Computed values

Within r2SCAN+rVV10, tetragonal BaZnSb<sub>8</sub> [P4/nmm] is found to have a density of 6.67 g/cm³, an energy above competing phases of 62 meV/atom, a cohesive energy of 2.87 eV/atom and a states at Fermi level of 0.36 per eV per atom. orthorhombic LuSBr [Pmmn] was studied in r2SCAN meta-GGA, where its computed Kane energy of the transition across the least direct gap equals 0.00 eV. Within r2SCAN+rVV10, trigonal K<sub>2</sub>Ag<sub>3</sub>BH<sub>4</sub> [P3m1] is found to have a net moment of 0.00 μB/atom. tetragonal BaTaN<sub>2</sub> [P4/nmm] was studied in r2SCAN meta-GGA, where its density equals 8.35 g/cm³, its energy above competing phases equals 151 meV/atom, its cohesive energy equals 6.07 eV/atom and its states at Fermi level equals 0.57 per eV per atom. Within rev-vdW-DF2, Na2Tl2OBr2 [I4/mmm] is found to have an energy of formation of -1.15 eV/atom. Within HSE06 hybrid DFT, tetragonal beryllium imide [P4/nmm] is found to have a computed least direct gap of 4.87 eV. Within PET-OMat, anharmonic (SCPH), at 300 K (on a structure that the potential relaxed and DFT didn't), tetragonal Pb<sub>2</sub>AcF<sub>7</sub> [I4/mmm] (temperature: 300) is found to have a volume at 300 K by SCPH in a learned potential of 16.71 Å³ per atom. NiAs-type manganese monoselenide was studied in HSE06 hybrid DFT, where its computed least direct gap equals 2.65 eV. As measured, MnSe (F-43m) has a band gap of 3.4 eV (film). Within HSE06 hybrid DFT, tetragonal BiHgI<sub>5</sub> [P4/n] is found to have a computed least direct gap of 1.92 eV. Within HSE06+D3, hexagonal dithallium sulfide [P6<sub>3</sub>/mmc] is found to have a computed band gap of 0.00 eV. In the lab, Tl2S (R-3) shows a band gap of 1.0 eV (approximate). Within DFT (PBEsol), orthorhombic NaTh<sub>2</sub>N<sub>3</sub> [Immm] (remark: without LO-TO splitting) is found to have a top optical phonon of 505 cm-1. Within r2SCAN, averaged at 300 K, Tl3SbS3 [R3m] is found to have a mean hole mass of 1.03 mₑ. As measured, Tl3SbS3 (R3m) has a hole mass of 0.196 m_e (light holes, 10 K, from exciton line shapes in wavelength-modulated reflection).